r2SCAN+D3(BJ) gives α-NSe (under an applied pressure of 0.5 GPa) (remark: without LO-TO splitting) a highest zone-center phonon of 814 cm-1.
SOGGA gives CsNO3 [Pmmn] (ε_biax = +2% in the (100) plane) (remark: without LO-TO splitting) a highest zone-center phonon of 1423 cm-1.
GGA-PBEsol predicts that Bi6Ag3PtNi2 [R-3] (ε_biax = -0.5% in the (0001) plane) (remark: without LO-TO splitting) has a highest zone-center phonon of 170 cm-1.
PET-OMat-S (machine-learned potential) predicts that ZnNiCoMn [F-43m] (remark: without LO-TO splitting) has a highest zone-center phonon of 260 cm-1.
In the lab, CuSbS2 (chalcostibite, Pnma) shows a highest zone-centre phonon of 335 cm⁻¹ (film, Raman). r²SCAN predicts that chalcostibite CuSbS2 (+2.4% axial strain in the [100] direction) (remark: without LO-TO splitting) has a highest zone-center phonon of 336 cm-1.
r²SCAN predicts that CdRh2Pt [Cmmm] (lattice parameters set to PtRh2Zn values) (remark: without LO-TO splitting) has a highest zone-center phonon of 282 cm-1.
GGA-PBEsol predicts that MgPd2Cd3 [P6/mmm] (remark: without LO-TO splitting) has a highest zone-center phonon of 250 cm-1.
PET-OMAD-S (machine-learned potential) gives MgNiP [P4/nmm] (remark: without LO-TO splitting) a highest zone-center phonon of 350 cm-1.
r²SCAN predicts that CdCa4Ba [P4/mmm] ((001) plane strained biaxially by +3%, remaining dimensions unchanged) (remark: without LO-TO splitting) has a highest zone-center phonon of 164 cm-1.
BEEF-vdW predicts that PdZrBa2O6 [Fm-3m] (remark: without LO-TO splitting) has a highest zone-center phonon of 703 cm-1.
GGA-PBEsol predicts that MoW4N5 [P-6m2] (remark: without LO-TO splitting) has a highest zone-center phonon of 491 cm-1.
PET-OMAD-S (machine-learned potential) predicts that Ti2Rh [I4/mmm] (-2.4% biaxial strain in the (001) plane) (remark: without LO-TO splitting) has a highest zone-center phonon of 339 cm-1.
PET-MAD-S 1.6 (machine-learned potential) gives ZnPbSSe [P63mc] (remark: without LO-TO splitting) a highest zone-center phonon of 310 cm-1.
GGA-PBEsol predicts that C40 VSi2 (uniaxially strained by +2.4% along [11-20], zero transverse strain) (remark: without LO-TO splitting) has a highest zone-center phonon of 421 cm-1.
HSE gives AlRu2Sc2 [Immm] (remark: without LO-TO splitting) a highest zone-center phonon of 362 cm-1.
r²SCAN predicts that In4AlP4Sb [R3m] (remark: without LO-TO splitting) has a highest zone-center phonon of 432 cm-1.
GGA-PBEsol predicts that Pt3Ir3GeSi2 [P-62m] (remark: without LO-TO splitting) has a highest zone-center phonon of 426 cm-1.
HSE predicts that SnPt2Rh [P4/mmm] (remark: without LO-TO splitting) has a highest zone-center phonon of 210 cm-1.
r²SCAN gives GeSi2 [I-4m2] (remark: without LO-TO splitting) a highest zone-center phonon of 487 cm-1.
r²SCAN gives Zn3CdTe4 [R3m] (+3% axial strain in the [11-20] direction) (remark: without LO-TO splitting) a highest zone-center phonon of 191 cm-1.
MACE-MPA-0 (machine-learned potential) gives Co5AlTa2 [C222] (remark: without LO-TO splitting) a highest zone-center phonon of 323 cm-1.
GGA-PBEsol predicts that AlMg4Ir4B [C2/m] (remark: without LO-TO splitting) has a highest zone-center phonon of 712 cm-1.
GGA-PBEsol gives CuLi4NI2 [Immm] (remark: without LO-TO splitting) a highest zone-center phonon of 646 cm-1.
PET-OMat-S (machine-learned potential) gives Lu5Co4Cu [P4/mmm] (remark: without LO-TO splitting) a highest zone-center phonon of 172 cm-1.
HSE gives Zr5Cd [Cmmm] (remark: without LO-TO splitting) a highest zone-center phonon of 196 cm-1.
GGA-PBEsol gives LaCuO3 [R-3c] (+2.4% uniaxial strain along [11-20], other dimensions held) (remark: without LO-TO splitting) a highest zone-center phonon of 561 cm-1.
r²SCAN gives Sc4GeSe2Te [P2/m] (remark: without LO-TO splitting) a highest zone-center phonon of 252 cm-1.
rev-vdW-DF2 predicts that Sc2S2Se [Immm] (remark: without LO-TO splitting) has a highest zone-center phonon of 330 cm-1.
r²SCAN predicts that TiC [P-6m2] (remark: without LO-TO splitting) has a highest zone-center phonon of 423 cm-1.
GGA-PBEsol predicts that HgCdS2 [P-4m2] (under an applied pressure of 8 GPa) (remark: without LO-TO splitting) has a highest zone-center phonon of 325 cm-1.
HSE03 gives PdCa5 [P-62m] (remark: without LO-TO splitting) a highest zone-center phonon of 202 cm-1.
Experiment gives AgNCO (P21/m) a highest zone-centre phonon of 2152 cm⁻¹ (powder, FT-IR absorption). r2SCAN+D3(BJ) predicts that AgNCO [P21/m] (remark: without LO-TO splitting) has a highest zone-center phonon of 2245 cm-1.